First-principles data

r2SCAN predicts that monoclinic lithium strontium rhenium oxide LiSr2ReO6 in P21/c, no. 14 has an enthalpy of formation of -2.58 eV per atom.
r2SCAN+rVV10 gives rorisite (CaClF) in P4/nmm a cell volume per atom of 16.8 Å3/atom. Experimentally, it has a volume of 17.23 Å³/atom (diffraction).
HSE06 gives NaBiTi2O6 in R3 a cell volume per atom of 11.7 Å3/atom.
r2SCAN gives MnPtBe in P63/mmc a largest site-resolved magnetic moment of 3.82 μ_B, a μ_0M of 0.00 T, a magnitude of the spin polarization at the Fermi level of 0.0 % and an energy of the lowest non-ferromagnetic order relative to the ferromagnetic state of -47 meV per magnetic atom.
r2SCAN+rVV10 gives monoclinic strontium chromium chloride Sr2CrCl6 in C2/m, no. 12 an enthalpy of formation of -2.40 eV per atom.
r2SCAN+rVV10 predicts that rhombohedral Tl2IBr in R-3m, no. 166 has a net magnetization of 0.00 Bohr magnetons per atom.
r2SCAN predicts that GdWRu4Si3 in P4/nmm has a D_calc of 9.92 g/cm3, a formation energy ΔE_cp relative to the most competing phases of 40 meV atom⁻¹, a cohesive energy of 6.32 eV per atom and a density of states at the Fermi energy of 0.31 per eV per atom.
HSEsol gives tetragonal NaAl2SbTe2 in I-4m2, no. 119 a calculated E_g^dir of 1.74 eV, a D_calc of 3.92 g/cm3 and a formation energy ΔE_cp relative to the most competing phases of 45 meV atom⁻¹.
r2SCAN predicts that hexagonal intermetallic Y3TiBi5 in P63/mcm, no. 193 has a calculated band gap of 0.00 eV.
r2SCANh predicts that cubic sodium strontium aluminum hydride NaSrAlH6 in F-43m, no. 216 has an enthalpy of formation of -0.39 eV per atom.
PBE predicts that K3VSe4 in I-43m has a calculated E_g^dir of 1.08 eV.
r2SCAN predicts that trigonal Li3SbS4 in P3121, no. 152 has a cell volume per atom of 21.7 Å3/atom.
PBE predicts that cubic potassium niobium tungsten oxide K2NbWO6 in Fm-3m, no. 225 has a compression modulus of 187 GPa.
r2SCAN+U predicts that orthorhombic chromium fluoride Cr3F7 in Cmmm, no. 65 has a largest site-resolved magnetic moment of 2.88 μ_B, a μ_0M of 0.00 T and an energy of the lowest non-ferromagnetic order relative to the ferromagnetic state of -119.2 meV per magnetic atom.
r2SCAN+rVV10 predicts that tetragonal Ca2BrClF2 in P4mm, no. 99 has a D_calc of 3.55 g/cm3, a formation energy ΔE_cp relative to the most competing phases of 6 meV atom⁻¹ and a cohesive energy of 4.95 eV per atom.
DD-r2SCANH with spin-orbit coupling gives monoclinic sodium protactinium selenide Na3PaSe4 in P2/c, no. 13 a calculated band gap of 2.78 eV.
r2SCAN gives Pb2AlBr7 in P1 a net magnetization of 0.00 Bohr magnetons per atom.
r2SCAN gives CaB2C4 in C2 an enthalpy of formation of -0.32 eV per atom.
r2SCAN+D4 predicts that triclinic VOIBr6 in P-1, no. 2 has an enthalpy of formation of -0.71 eV per atom.
r2SCAN gives orthorhombic sodium thallium oxide Na3TlO2 in Pnma, no. 62 a net magnetization of 0.00 Bohr magnetons per atom.
r2SCAN predicts that tetragonal lithium hafnium tantalum oxide Li2HfTaO4 in I-4m2, no. 119 has a net magnetization of 0.00 Bohr magnetons per atom.
HSE06 gives tetragonal RbRu2O5F in I41md, no. 109 a cell volume per atom of 14.5 Å3/atom.
PBE gives orthorhombic molybdenum manganese boride MoMn2B4 in Immm, no. 71 a cell volume per atom of 8.5 Å3/atom.
r2SCAN gives orthorhombic intermetallic Li2Ba in Imma, no. 74 a net magnetization of 0.00 Bohr magnetons per atom.
r2SCAN+rVV10 predicts that cubic potassium copper rhodium chloride K2CuRhCl6 in Fm-3m, no. 225 has a net magnetization of 0.00 Bohr magnetons per atom.
r2SCAN predicts that tetragonal sodium beryllium phosphide Na2Be5P4 in P-4m2, no. 115 has a cell volume per atom of 14.5 Å3/atom.
PBE predicts that NaAlSi in P4/nmm has a calculated band gap of 0.00 eV. In the lab, NaAlSi (P4/nmm) shows a band gap of 0 eV (a metal, no gap).
r2SCAN predicts that orthorhombic manganese chromium sulfide MnCrS2 in Pmma, no. 51 has a cell volume per atom of 16.8 Å3/atom.
r2SCAN+rVV10 gives rhombohedral sodium lithium zinc phosphide NaLi2Zn3P3 in R3m, no. 160 (NSP calculation) a calculated E_g^dir of 1.61 eV.
r2SCAN+rVV10 gives orthorhombic NaAg2SeI in Fmm2, no. 42 a net magnetization of 0.00 Bohr magnetons per atom.
r2SCAN+rVV10 gives double perovskite Cs2BiCuCl6 in Fm-3m, no. 225 an enthalpy of formation of -1.63 eV per atom.
PBE gives hexagonal CsFeSiO4 in P63, no. 173 a net magnetization of 0.00 Bohr magnetons per atom.